First-principles data

trigonal HgZn$_2$Te$_3$ (No. 156), (11-20)-oriented surface, 8.8 Å thick film; DFT-r2SCAN; computed smallest direct gap: 1.604 eV
trigonal Ba$_2$Zn$_2$O$_2$SeTe (No. 156), (11-20)-oriented surface, 10.5 Å thick film; HISS+SOC; computed smallest direct gap: 2.999 eV
Mg2CdHgSe4 (P3m1); DFT-HSE06; computed smallest direct gap: 1.377 eV
rhombohedral RbNaTlBi (No. 160); TM; computed smallest direct gap: 0.771 eV
powellite (calcium molybdate), (101)-oriented surface, 14.2 Å thick film; DFT-HSE06; computed smallest direct gap: 5.227 eV [lab value: bulk CaMoO4 (tetragonal scheelite, I41/a): band gap = 3.79 eV (powder, UV-vis diffuse reflectance)]
trigonal K$_2$PdNiH$_6$ (No. 164), (11-20)-oriented surface, 5.6 Å thick film; DFT-PBEsol; computed smallest direct gap: 0.217 eV
MgLaCuP2 (P3m1), (11-20) surface, 6.2 Å film; GW (G₀W₀@r2SCAN); computed smallest direct gap: 1.490 eV
monoclinic RbCl$_2$F (No. 8), (010)-oriented surface, 4.6 Å thick film; DFT-PBEsol; computed smallest direct gap: 3.131 eV
BiInTe3 (P21/m); DFT-r2SCAN; computed smallest direct gap: 0.570 eV
orthorhombic Th$_2$Al$_2$C$_3$ (No. 58), (010)-oriented surface, 5.8 Å thick film; DFT-HSE06; computed smallest direct gap: 0.797 eV
rhombohedral Mg$_2$Zn$_3$SSe$_4$ (No. 160); DFT-HSE06; computed smallest direct gap: 2.631 eV
wurtzite CdO (P63mc), (10-10) surface, 12.6 Å film; MS-PBEl; computed smallest direct gap: 0.355 eV [lab value: CdO (Fm-3m): smallest direct gap = 2.22 eV (polycrystal, optical, degenerate n-type, annealed at 800 C, Burstein-shifted, photocurrent spectroscopy)]
MgGa2GeN4 (I-42m), (100) surface, 9.2 Å film; DFT-HSE06; computed smallest direct gap: 0.947 eV
2H-BaNiO3 (P63/mmc), (11-20) surface, 11.2 Å film; DFT-HSE06; computed smallest direct gap: 2.875 eV
monoclinic Li$_2$NbO$_3$ (No. 12), (010)-oriented surface, 8.8 Å thick film; DFT-r2SCAN; computed smallest direct gap: 1.759 eV
Rb2NaIrBr6 (P-3m1); DFT-r2SCAN; computed smallest direct gap: 2.125 eV